Computed values

Crystal & Symmetry & Case & Theory & Remark & Result & experiment \\
\hline
Lu(OH)2Cl & #11 & - & GGA-PBE & - & density 5.66 g/cm³; energy above competing phases 2 meV/atom; cohesive energy 4.78 eV/atom & - \\
NaRuTeO6 & #146 & - & r²SCAN & - & net magnetic moment 0.0 μB per atom & - \\
VClF3 & #41 & - & r²SCAN+rVV10 & - & density 2.99 g/cm³; energy above competing phases 13 meV/atom; cohesive energy 4.48 eV/atom & - \\
Rb4MnTeCl4 & #8 & - & r²SCAN+rVV10 & - & volume 34 Å³ per atom & - \\
NaBiS2 & I41/amd & - & HSE & - & calculated least direct gap 1.30 eV & NaBiS2 (alloy, Fm-3m): band gap = 1.4 eV (nanostructure, optical absorption) \\
KHCl2 & #194 & - & HSE & - & calculated least direct gap 6.33 eV & - \\
CePt2Si2 & P4/nmm & - & r²SCAN & - & bulk modulus 151 GPa & - \\
Ca2Fe3O7 & #2 & double counting: following, kelvin: 600 & PBEsol+DMFT at 600 K & - & magnetic ions' share of the states at the poorer edge of that gap 26 % & - \\
CsSbXeCl6 & #216 & - & HSE & - & calculated least direct gap 3.35 eV & - \\
thorium monoselenide (ThSe) & #225 & spin polarisation off & r²SCAN & - & volume 26 Å³ per atom & ThSe (Fm-3m): volume = 25.35 Å³/atom (diffraction) \\
Be4Cr3N7 & #146 & - & r²SCAN & - & formation energy -0.7 eV per atom & - \\
GdPtSb & #216 & - & r²SCAN & - & volume 24 Å³ per atom & - \\
WReNi2Ir2 & #11 & - & r²SCAN & - & density 18.20 g/cm³; cohesive energy 6.69 eV/atom; states at Fermi level 0.61 per eV per atom & - \\
ordered Li4Sn0.5Si0.5 & #166 & - & the RPA on formation and cohesion (on PBEsol's orbitals) & from white Sn & formation energy by the RPA -0.30 eV per atom & - \\
SrBiO3 & #87 & - & r²SCAN+rVV10 & - & net magnetic moment 0.0 μB per atom & - \\
Li2VO3Cl & #12 & - & r²SCAN+rVV10 & - & volume 14 Å³ per atom & - \\